As measured, MgSO4 (Pnma) has a volume of 11.39 Å³/atom (300 K, diffraction).
Task: estimate the r²SCAN result for MgSO4 (I41/amd, No. 141).
Answer: volume 10.2 A^3/atom

Task: estimate the r2SCAN+rVV10 result for phosphorus substituting for sulfur (P(S)) in CaPd3S4 (Pm-3n, No. 223) (1 in 16).
Answer: net spin magnetic moment per cell 0.926 μ_B and largest local magnetic moment (spin contribution) 0.350 μ_B

Q: What does PBEsol give for a neutral missing phosphorus atom (v(P)) (site 4 of 5) in In3Al3P5As (P1, No. 1) (24-atom cell, from the pure elements)?
A: The formation energy is 3.01 eV.

Q: What does GFN1-xTB (tight binding) give for MoSi3C4 (P1)?
A: The N(E) within ~0.4 eV of EF is 0.371 states/eV per atom.

Task: estimate the N12 result for the (001) face of Mg2PdSn2 (I41/amd, No. 141) (19.6 Å film).
Answer: work function φ 3.68 eV

Task: estimate the PET-OMat-S (machine-learned potential) result for gold substituting for palladium (Au(Pd)) (site 2 of 3) in YSc4Pd5 (P4/mmm, No. 123) (1 in 20).
Answer: energy of substitution 0.12 eV

Q: What does HSE06 give for the (11-20) surface of LuSF (R-3m) (5.8 Å film)?
A: The average nearest-neighbor distance is 2.376 angstrom, the distance between the top and bottom atomic planes of the slab is 4.199 angstrom and the shortest interatomic distance d_min is 2.148 angstrom.

Task: estimate the LDA result for Ca2GeTe3 (Immm).
Answer: volume 28.9 A^3/atom

Task: estimate the HSE03 result for the (110) face of InGaSb2 (I-42d, No. 122) (8.9 Å film).
Answer: E_vac − E_VBM 4.80 eV

Task: estimate the r²SCAN result for the (11-20) surface of NiCo2Ge2 (P-6m2) (3.9 Å film) (remark: not the ground state).
Answer: average nearest-neighbor distance 2.417 angstrom, distance between the top and bottom atomic planes of the slab 2.351 angstrom and shortest interatomic distance d_min 2.396 angstrom

Q: What does rVV10 give for an ultrathin sheet of Nb3TeI7 (P3m1, No. 156) (2 layers) (remark: doubtful)?
A: The E_vac − E_VBM is 4.43 eV.

Q: What does r²SCAN give for SrMg5Te2Se4 (C2, No. 5)?
A: The harmonic mean of the directional hole effective masses is 0.411 m_0 and the energy of mixing ΔE_mix (reference states: SrMg5Te6 and SrMg5Se6, both in space group C2/m) is 27.26 meV atom⁻¹.

Task: estimate the PBEsol result for ZrNbNiP (P21/m, No. 11) (remark: without LO-TO splitting).
Answer: highest phonon wavenumber at q = 0 (without LO–TO splitting) 396 cm^-1

Q: What does r2SCAN+SOC give for molybdenum substituting for titanium (Mo(Ti)) (site 2 of 3) in Ti3WAl2C2 (P3m1, No. 156) (1 in 12)?
A: The energy of substitution is 0.94 eV.

Q: What does r2SCAN+D3(BJ)-ATM give for scandium substituting for zirconium (Sc(Zr)) in ZrPt2Se4Te2 (P3m1, No. 156) (1 in 4)?
A: The N(E) within ~0.4 eV of EF is 0.157 states/eV per atom.

Task: estimate the r²SCAN result for Pd substituting for Ir in Y2IrRh (Fm-3m) (1 in 8).
Answer: length of lattice vector a 6.841 angstrom, mean distance between the dopant and its 8 nearest neighbours 2.993 angstrom and change in cell volume per atom 0.446 %

Q: What does PBEsol give for the (100) surface of UVC2 (Pnma) (5.5 Å film)?
A: The E_surf is 3.45 J m⁻².

Q: What does r2SCAN+D3(BJ) give for copper substituting for magnesium (Cu(Mg)) (site 2 of 3) in Mg3CdZn4S8 (Cm, No. 8) (1 in 6) (remark: doubtful: the moment doesn't fit the electron count, so bands are partly filled on this k-mesh)?
A: The net spin magnetic moment per cell is 0.894 μ_B and the largest local magnetic moment (spin contribution) is 0.385 μ_B.

Task: estimate the PBEsol result for BaCuBiAs (P4/nmm, No. 129).
Answer: N(E) within ~0.2 eV of EF 0.536 states/eV per atom

Q: What does PET-OMat-S (machine-learned potential) give for Hf2Zr2Zn2In5 (Pm, No. 6)?
A: The volume is 21.0 A^3/atom.

Task: estimate the HSE06 result for CsLi3TaNb3S12 (R-3, No. 148) (remark: doubtful: the cell and its end members may not have kept one structure).
Answer: energy of mixing ΔE_mix (reference states: CsLi3Ta4S12 and CsLi3Nb4S12, both in space group Im-3) -0.108 meV atom⁻¹

Task: estimate the EAM (force field) result for AgCuAl4 (P3m1).
Answer: C44 30.05 GPa, νH 0.348, polycrystalline longitudinal elastic wave velocity vl 5.345 km s⁻¹, polycrystalline transverse sound velocity 2.583 km s⁻¹ and ΘD (elastic) 343.2 K

Q: What does HSE06 give for a (001)-oriented film of CaIrO3 (about 10 Å thick, with Se for the outermost O) (remark: doubtful)?
A: The computed band gap Eg is 0.37 eV.

Task: estimate the EV93 result for Ca2PdCuP2 (Amm2, No. 38).
Answer: computed band gap Eg 0.00 eV

Q: What does r²SCAN give for the (100) face of Li2Ta3N5 (C2/m, No. 12) (9.7 Å film)?
A: The computed band gap Eg is 0.00 eV.

Q: What does PBEsol+DMFT give for the (101) face of Co3Si (I4/mcm, No. 140) (4.0 Å film)?
A: The largest long-lived d-shell local moment in the paramagnetic state is 0.761 μ_B, the max. instantaneous d moment is 1.571 μ_B and the quasiparticle mass renormalisation is 2.173.

Task: estimate the r2SCAN+D3(BJ) result for a neutral missing carbon atom (Va(C)) (next to 3 Nb and 3 V) in Nb4VC2N3 (P3m1, No. 156) (40-atom cell, from the pure elements).
Answer: formation energy 1.72 eV

Q: What does HSE06 give for a neutral Cs vacancy in Cs2PtCl4 (P4/mmm) (28-atom cell)?
A: The computed largest eigenvalue gap in the neighborhood of the Fermi level is 3.244 eV, the computed E_LUMO − E_HOMO is 0.000 eV, the net spin magnetic moment per cell is 1 μ_B and the largest local magnetic moment (spin contribution) is 0.145 μ_B.

Task: estimate the r²SCAN result for the (100) face of ScPtAg (P4/nmm, No. 129) (8.7 Å film).
Answer: work function φ 3.76 eV

Task: estimate the r2SCAN+D3(BJ)-ATM result for the (11-20) surface of MgCdZn2Te4 (R3m) (11.0 Å film).
Answer: electron affinity (EA) 3.45 eV

Q: What does PBEsol give for Ti2Nb4Ni9 (Cm, No. 8)?
A: The N(E) within ~0.4 eV of EF is 0.959 states/eV per atom and the energy of mixing ΔE_mix (reference states: Ti2Ni3 and Nb2Ni3, both in space group C2/m) is 0.463 meV atom⁻¹.

Q: What does r2SCAN+D3(BJ)-ATM give for chlorine substituting for oxygen (Cl(O)) (4-fold site) in Na4MoN2O2 (P-1, No. 2) (1 in 8)?
A: The net spin magnetic moment per cell is 1 μ_B.